{"compound": "monoclinic cerium orthoniobate (CeNbO4)", "space_group": "C2/c", "method": "r²SCAN", "calculated E_gap [eV]": 0.58, "experimental value": "band gap 3.25 eV (monoclinic fergusonite, powder, 300 K, diffuse reflectance)"}
{"compound": "tetragonal AlInSb2", "space_group": "P-4m2", "method": "HSE06", "calculated E_gap [eV]": 1.17}
{"compound": "rhombohedral LaRb3F6", "space_group": "R3", "method": "GW (G0W0@r2SCAN)", "calculated E_gap [eV]": 9.93}
{"compound": "orthorhombic Mn2SrO8", "space_group": "Fddd", "method": "r2SCAN+U", "calculated E_gap [eV]": 1.85}
{"compound": "rhombohedral RhAlIn2S6", "space_group": "R3", "method": "r2SCANh", "calculated E_gap [eV]": 1.99}
{"compound": "tetragonal Th3Bi2Y2O12", "space_group": "I4/mmm", "method": "HSE06", "calculated E_gap [eV]": 0.80}
{"compound": "triclinic WFeMg2O6", "space_group": "P1", "method": "r2SCAN+U", "calculated E_gap [eV]": 0.89}
{"compound": "KTlO2", "space_group": "R-3m", "method": "HSE06", "calculated E_gap [eV]": 2.02}